Within r2SCAN+rVV10 with HSE06 band edges, a silicon-on-aluminum substitution (Si_Al) in trigonal DyAl3Cl12 (#151) (direct coordinates 0.03 0.44 0.27, Wyckoff symbol 6c) (remark: further charges may be stable) is found to have a zero-phonon transition energy for hole capture by the q = -1 defect of 3.87 eV, a Franck–Condon shift for hole capture at charge -1 of 1.47 eV, an average phonon energy for hole capture in charge state -1 of 35 meV, a classical energy barrier for hole capture by multiphonon emission at charge -1 of 0.98 eV, a photoluminescence peak energy for radiative recombination of a valence-band hole with the defect in charge state -1 of 2.40 eV and an emission linewidth at 300 K for hole capture by the -1 charge state of 0.70 eV.
Within r2SCAN meta-GGA, a neutral Si vacancy in Nb4CoSi (P4/mcc) (Si-rich) is found to have a formation energy before geometry optimization of 3.71 eV and a change in net magnetic moment of 0.0 Bohr magnetons.
tetragonal Zn2SeS (100) (#115) (outermost layer ZnSe, subsurface ZnS and, on the other side, outermost layer ZnS, subsurface ZnSe) was studied in r2SCAN meta-GGA, where its average surface energy equals 0.47 J/m² and its azimuthally averaged mean surface stress (tensile > 0) equals 0.3 N/m.
Within r2SCAN meta-GGA, triclinic zinc pyrovanadate (001) (#2) (outermost layer O, subsurface O and Zn) is found to have an outward relaxation of surface O atoms relative to the slab center of -0.12 Å.
hexagonal ScRuGe (11-20) (#189) (outermost layer Ru, subsurface 2 Sc) was studied in r2SCAN meta-GGA, where its electron work function equals 3.72 eV.
orthorhombic magnesium hydroxyfluoride (101) (#62) (outermost layer H, subsurface F) was studied in r2SCAN meta-GGA, where its outward relaxation of surface H atoms relative to the slab center equals -0.12 Å.
Within r2SCAN meta-GGA, triclinic Lu2Cu(SO4)2(TeO3)2 (010) (#2) (outermost layer O, subsurface 2 O, from the bulk band edges) is found to have a VBM depth below vacuum of 6.54 eV.
Within r2SCAN with HSE06 band edges, a lanthanum-on-strontium substitution (La_Sr) in orthorhombic strontium zirconate (#62) (remark: further charges may be stable) is found to have a zero-phonon transition energy for hole capture by the q = 0 defect of 5.15 eV, an average phonon energy for hole capture in charge state 0 of 66 meV and a photoluminescence peak energy for radiative recombination of a valence-band hole with the defect in charge state 0 of 4.41 eV.
Within r2SCAN+rVV10 with HSE06 band edges, a gallium-on-germanium substitution (Ga_Ge) in monoclinic Ge2TeSe (#6) (Wyckoff position 1a at (0, 0, 0), chemical potentials most favourable to the defect) is found to have a formation energy with the Fermi level at midgap of 0.43 eV.
F on O's site next to Y on Hf's site in monoclinic HfO2 (P21/c) was studied in PBE0, where its E_bind (positive means attraction) for (F_O-Y_Hf)^1+ from F_O^1+ + Y_Hf^0 equals 0.28 eV, its E_bind (positive means attraction) for (F_O-Y_Hf)^0 from F_O^1+ + Y_Hf^1- equals 0.52 eV and its E_bind (positive means attraction) for (F_O-Y_Hf)^1- from F_O^0 + Y_Hf^1- equals 0.40 eV.
Arsenic on the zinc site (As_Zn) in monoclinic zinc metaarsenite (#14) was studied in r2SCAN+rVV10 with HSE06 band edges (remark: further charges may be stable), where its (1+/0) donor level above the valence band equals 3.01 eV, its donor ionization energy (1+/0) equals 1.83 eV, its acceptor ionization energy (0/1-) equals 3.33 eV and its (0/1-) acceptor level below the conduction band equals 1.52 eV.
Within r2SCAN meta-GGA, A15 Nb3Te (110) (outermost layer half a plane of Te, subsurface Nb) is found to have an E_surf of 1.59 J/m².
Within HSE06 hybrid DFT, a Ho atom occupying a Na lattice site in MgNa4O6Te (C2) (site 2b, x/a = 0, y/b = 0.16, z/c = 0.5) (remark: further charges may be stable; 4f levels left out) is found to have a (2+/0) transition level above the valence band of 3.49 eV and a (2+/0) transition level below the conduction band of 1.11 eV.
Within r2SCAN with HSE06 band edges, a vanadium-on-tantalum substitution in monoclinic Ta2O3(TeO3)2 (#14) (4e site (0.37, 0.0, 0.6)) (remark: further charges may be stable) is found to have an emission linewidth at 300 K for hole capture by the -1 charge state of 0.65 eV.
Within r2SCAN meta-GGA, orthorhombic EuBi2S4 (101) (#62) (outermost layer 2 S, subsurface Bi and Eu) is found to have an electron work function of 4.81 eV.
Within r2SCAN with HSE06 band edges, Nd on Ag's site in Ag2CuAsO4 (P1) (site 1a at 0.17 0.75 0.53, in the growth that favours it most) (remark: further charges may be stable) is found to have a ΔE_f(q = +2) with the Fermi energy at the VBM of 1.54 eV.
pyrite-type iridium oxide was studied in r2SCAN meta-GGA, where its atomic volume equals 9.7 A^3/atom. Experimentally, IrO2 (P42/mnm) has a volume of 10.68 Å³/atom (diffraction).
Ca2MnI6 (R-3) was studied in r2SCAN+U+rVV10, where its monolayer EA equals 3.03 eV, its net moment μ_net of the free-standing layer equals 5 μB per formula unit, its vertical distance between the top and bottom atoms of a layer equals 3.47 Å, its relaxation strain of the exfoliated layer equals 0.0 %, its interlayer distance in the bulk crystal equals 6.93 Å and its shortest interatomic distance between layers equals 4.23 Å.
A vanadium-on-magnesium substitution in trigonal MgZnSeS (#156) (at the allowed chemical potentials that minimize its formation energy) was studied in r2SCAN with HSE06 band edges, where its formation energy with the Fermi level at midgap equals 0.66 eV.
Within r2SCAN meta-GGA, an isolated Ca solute atom in tetragonal SrMg4Sn2 (#136) (remark: it replaces Sr) is found to have a solution energy E_sol at solute saturation of 0.27 eV and a relaxation volume ΔV_rel of -6.8 Å³ per solute atom.
cubic Co2VSn (111) (#225) (outermost layer half a plane of V, subsurface Co) was studied in r2SCAN meta-GGA, where its outward relaxation of surface V atoms relative to the slab center equals -0.20 Å.
Within HSE06 hybrid DFT, the (110) surface of HgCd7Te8 (F-43m) (ending in HgCd3Te4 over Cd4Te4, from the bulk band edges) is found to have an E_vac − E_CBM of 4.42 eV.
orthorhombic potassium monophosphide (001) (#19) (outermost layer K, subsurface P) was studied in r2SCAN+rVV10 (remark: The ionisation energy lies outside the usual range, so it may be wrong), where its calculated energy gap at the surface equals 0.81 eV.
Within r2SCAN meta-GGA, scheelite-type lithium scandium tetrafluoride (112) (outermost layer F, subsurface F and F) is found to have an outward relaxation of surface F atoms relative to the slab center of -1.15 Å.
Within r2SCAN meta-GGA, a dilute Sb solute in Ti3AlN (Pm-3m) (remark: it replaces Al) is found to have a solution energy E_sol at solute saturation of 1.33 eV and a relaxation volume ΔV_rel of 3.6 Å³ per solute atom.
Within r2SCAN meta-GGA, a complex of carbon on a lattice site and phosphorus on a lattice site (C_Si–P_Si) in silicon is found to have an E_bind (positive means attraction) for (C_Si-P_Si)^1+ from C_Si^0 + P_Si^1+ of -0.69 eV.
hexagonal Ru2B3 (10-10) (#194) (outermost layer Ru2B3, subsurface Ru2B3) was studied in r2SCAN meta-GGA, where its outward relaxation of surface Ru atoms relative to the slab center equals -0.13 Å and its outward relaxation of surface B atoms relative to the slab center equals -0.12 Å.
Eu on Sc's site in calcite-type ScBO3 was studied in HSE06 hybrid DFT, where its acceptor ionization energy (0/1-) equals 4.68 eV and its (0/1-) acceptor level below the conduction band equals 1.62 eV.
Ruddlesden-Popper Ba3Zr2S7 (100) (#139) (outermost layer Ba3Zr2S7, subsurface Ba3Zr2S7, from the bulk band edges) was studied in r2SCAN+rVV10, where its VBM depth below vacuum equals 4.97 eV.
Bi vacancy in BiSbTe3 (R3m) (in the growth that favours it most) was studied in r2SCAN+rVV10 with HSE06 band edges (remark: further charges may be stable), where its formation energy with the Fermi level at midgap equals 0.25 eV.
tetragonal ZnMnAl4Se8 (100) (#81) (outermost layer Se, subsurface Se (out of 3 Se) and ZnAl2, from the bulk band edges) was studied in HSE06 hybrid DFT, where its E_vac − E_CBM equals 4.06 eV.
Within r2SCAN with HSE06 band edges, a native cadmium interstitial (Cd_i) in monoclinic cadmium arsenate (#14) (at the allowed chemical potentials that minimize its formation energy) (remark: further charges may be stable) is found to have a ΔE_f(q = +2) with the Fermi energy at the VBM of -4.74 eV, a ΔE_f(q = +1) with the Fermi energy at the VBM of -1.39 eV and a ΔE_f(q = 0) with the Fermi energy at the VBM of 2.08 eV.